| compound | symmetry | system | method | result | experiment |
|---|---|---|---|---|---|
| Eu₂Hg₆Zn₃ | R3̄c | - | PBE+U | lattice constant a 9.212 Å; lattice constant c 21.82 Å | - |
| WMoSe4 | P-3m1 | +4.5% biaxial strain in the (0001) plane | PBE+D3(BJ) | lattice constant a 3.427 Å; lattice constant c 25.09 Å; density 7.753 g/cm³; mean distance to the nearest neighbour 2.563 Å; shortest distance from W to its first shell of neighbours 2.566 Å; longest distance from W to its first shell of neighbours 2.566 Å | - |
| WSSe | R3m | +0.75% biaxial strain in the (0001) plane | PBE+D3(BJ) | lattice constant a 3.244 Å; lattice constant c 18.48 Å; density 8.723 g/cm³; mean distance to the nearest neighbour 2.457 Å; shortest distance from W to its first shell of neighbours 2.417 Å; longest distance from W to its first shell of neighbours 2.537 Å | - |
| ZrVF6 | Fm-3m | - | PBE | lattice constant a 8.192 Å; density 3.095 g/cm³; mean distance to the nearest neighbour 2.037 Å | a = 8.121 Å (diffraction) |
| MgCr₂O₄ | I4₁/amd | - | r2SCAN | lattice constant a 5.925 Å; lattice constant c 8.259 Å; density 4.405 g/cm³; mean distance to the nearest neighbour 1.972 Å; shortest distance from Mg to its first shell of neighbours 1.961 Å; longest distance from Mg to its first shell of neighbours 1.961 Å | a = 5.892, c = 8.317 Å (diffraction); MgCr2O4 (spinel, Fd-3m): density = 4.414 g/cm³ (calculated from cell) |
| ZrTi₂N₃ | P3̄m1 | - | PBEsol | lattice constant a 3.063 Å; lattice constant c 7.491 Å; density 6.248 g/cm³; mean distance to the nearest neighbour 2.146 Å; shortest distance from Zr to its first shell of neighbours 2.241 Å; longest distance from Zr to its first shell of neighbours 2.241 Å | - |
| CuNi₂O₄ | Fd3̄m | - | PBEsol | lattice constant a 8.097 Å; density 6.130 g/cm³; mean distance to the nearest neighbour 1.923 Å | - |
| Hf₄Al₃ | P6/mmm | - | PBEsol | lattice constant a 5.310 Å; lattice constant c 5.352 Å; density 10.10 g/cm³; mean distance to the nearest neighbour 2.750 Å | a = 5.334, c = 5.429 Å (powder), density = 9.844 g/cm³ (X-ray) |
| GaAl₄Sb₅ | Imm2 | +1% [010] uniaxial strain | PBEsol | lattice constant a 4.358 Å; lattice constant b 21.99 Å; lattice constant c 6.121 Å; density 4.452 g/cm³; mean distance to the nearest neighbour 2.665 Å; shortest distance from Al to its first shell of neighbours 2.670 Å | - |
| HfSTe | - | atomically thin sheet | PBEsol | lattice constant a 3.731 Å; mean distance to the nearest neighbour 2.635 Å; height between the outermost atoms 3.201 Å; shortest distance from Hf to its first shell of neighbours 2.515 Å; longest distance from Hf to its first shell of neighbours 2.515 Å | - |
| In3GaN4 | Pm | +1.6% uniaxial strain along [010] | PBEsol | lattice constant a 5.568 Å; lattice constant b 3.495 Å; lattice constant c 5.954 Å; density 6.739 g/cm³; mean distance to the nearest neighbour 2.053 Å; shortest distance from In to its first shell of neighbours 2.126 Å | - |
| Sn₃GeO₈ | C2/m | -3% (001) biaxial strain | PBEsol | lattice constant a 9.032 Å; lattice constant b 6.089 Å; lattice constant c 4.885 Å; density 6.882 g/cm³; mean distance to the nearest neighbour 1.952 Å; shortest distance from Sn to its first shell of neighbours 2.011 Å | - |
| Sb2S2Te | I4/mmm | - | PBEsol | lattice constant a 4.461 Å; lattice constant c 12.36 Å; density 5.879 g/cm³; mean distance to the nearest neighbour 2.831 Å; shortest distance from Sb to its first shell of neighbours 2.647 Å; longest distance from Sb to its first shell of neighbours 2.647 Å | - |
| Eu₂PtNi₆P₄ | Pmn2₁ | - | PBE+U | lattice constant a 3.798 Å; lattice constant b 9.347 Å; lattice constant c 10.66 Å | - |
| V₂Co₂O₃F₉ | C2 | - | PBE+U | lattice constant a 9.259 Å; lattice constant b 5.299 Å; lattice constant c 9.097 Å; β of the conventional cell 106.6 ° | - |
| stishovite (SiO₂) | - | at p = 8 GPa | PBE+D3(BJ) | lattice constant a 4.158 Å; lattice constant c 2.671 Å; density 4.322 g/cm³; mean distance to the nearest neighbour 1.760 Å | SiO2 (P42/mnm) at ambient pressure: a = 4.179, c = 2.665 Å (powder); SiO2 (stishovite (rutile structure), P42/mnm) at ambient pressure: density = 4.29 g/cm³ (298 K) |
| β-BiI | - | -0.5% (100) biaxial strain | r²SCAN+D3(BJ) | lattice constant a 14.90 Å; lattice constant b 4.356 Å; lattice constant c 10.55 Å; density 6.868 g/cm³; mean distance to the nearest neighbour 3.079 Å; shortest distance from I to its first shell of neighbours 3.109 Å | BiI (C2/m): a = 14.213, b = 4.423, c = 19.939 Å (single crystal, 295 K, single-crystal X-ray diffraction, on the paper's own axes) |
| HfPtS₂Se₂ | Pm | -2% [010] uniaxial strain | PBE+D3(BJ) | lattice constant a 5.832 Å; lattice constant b 3.576 Å; lattice constant c 5.975 Å; density 7.936 g/cm³; mean distance to the nearest neighbour 2.471 Å; shortest distance from Hf to its first shell of neighbours 2.479 Å | - |
| Cd₂Zn₃S₅ | R3m | +1.2% (0001) biaxial strain | PBEsol | lattice constant a 3.953 Å; lattice constant c 48.08 Å; density 4.450 g/cm³; mean distance to the nearest neighbour 2.365 Å; shortest distance from S to its first shell of neighbours 2.313 Å; longest distance from S to its first shell of neighbours 2.518 Å | - |
| Mg₃Sb₂As₂P₂ | Cmm2 | +1% [010] uniaxial strain | r2SCAN | lattice constant a 8.672 Å; lattice constant b 8.948 Å; lattice constant c 6.214 Å; density 3.638 g/cm³; mean distance to the nearest neighbour 2.653 Å; shortest distance from As to its first shell of neighbours 2.685 Å | - |
| FeBN₂ | P6̄m2 | - | rVV10 | lattice constant a 2.827 Å; density 3.501 g/cm³; mean distance to the nearest neighbour 1.632 Å | - |
| GaAl₃As₄ | Amm2 | +1.2% (100) biaxial strain | PBEsol | lattice constant a 3.990 Å; lattice constant b 8.127 Å; lattice constant c 11.48 Å; density 4.019 g/cm³; mean distance to the nearest neighbour 2.466 Å; shortest distance from As to its first shell of neighbours 2.465 Å | - |
| Mn₃Ir₂Al₃ | P6̄m2 | +1% [0001] uniaxial strain | PBE | lattice constant a 4.246 Å; lattice constant c 7.881 Å; density 8.505 g/cm³; mean distance to the nearest neighbour 2.517 Å; shortest distance from Al to its first shell of neighbours 2.451 Å; longest distance from Al to its first shell of neighbours 2.809 Å | - |
| Hf₃Ti₂MoN₆ | Pm | - | r2SCAN | lattice constant a 5.449 Å; lattice constant b 3.117 Å; lattice constant c 7.543 Å; density 10.52 g/cm³; mean distance to the nearest neighbour 2.142 Å; β of the conventional cell 90.04 ° | - |
| PbGePAs | R3m | - | rev-vdW-DF2 | lattice constant a 3.949 Å; lattice constant c 26.31 Å; density 5.408 g/cm³; mean distance to the nearest neighbour 2.456 Å | - |
| RuCoNi₂Si₈ | Cm | +1% [100] uniaxial strain | PBEsol | lattice constant a 12.88 Å; lattice constant b 3.791 Å; lattice constant c 6.632 Å; density 5.226 g/cm³; mean distance to the nearest neighbour 2.319 Å; shortest distance from Co to its first shell of neighbours 2.294 Å | - |
| MgInSe₂I | P2/m | - | PBEsol | lattice constant a 4.514 Å; lattice constant b 3.921 Å; lattice constant c 8.159 Å; density 4.970 g/cm³; mean distance to the nearest neighbour 2.681 Å; β of the conventional cell 101.2 ° | - |
| ZrWGa₆ | C2/m | -1% (010) biaxial strain | PBE | lattice constant a 9.546 Å; lattice constant b 3.899 Å; lattice constant c 7.605 Å; density 8.856 g/cm³; mean distance to the nearest neighbour 2.705 Å; shortest distance from W to its first shell of neighbours 2.674 Å | - |
| InGaAsSb | Pmm2 | +1.5% (001) biaxial strain | PBEsol | lattice constant a 4.355 Å; lattice constant b 4.389 Å; lattice constant c 6.015 Å; density 5.506 g/cm³; mean distance to the nearest neighbour 2.597 Å; shortest distance from As to its first shell of neighbours 2.545 Å | - |
| In₄S₃Te₃ | Cm | - | PBE+D3(BJ) | lattice constant a 19.21 Å; lattice constant b 4.036 Å; lattice constant c 7.039 Å; density 5.757 g/cm³; mean distance to the nearest neighbour 2.621 Å; β of the conventional cell 97.34 ° | - |
| Sn₂CSi | P3m1 | -1.2% [0001] uniaxial strain | PBE | lattice constant a 3.923 Å; lattice constant c 6.521 Å; density 5.303 g/cm³; mean distance to the nearest neighbour 2.322 Å; shortest distance from Si to its first shell of neighbours 2.509 Å; longest distance from Si to its first shell of neighbours 2.607 Å | - |
| WRu | R-3m | - | PBEsol | lattice constant a 2.752 Å; lattice constant c 13.35 Å; density 16.21 g/cm³; mean distance to the nearest neighbour 2.734 Å | - |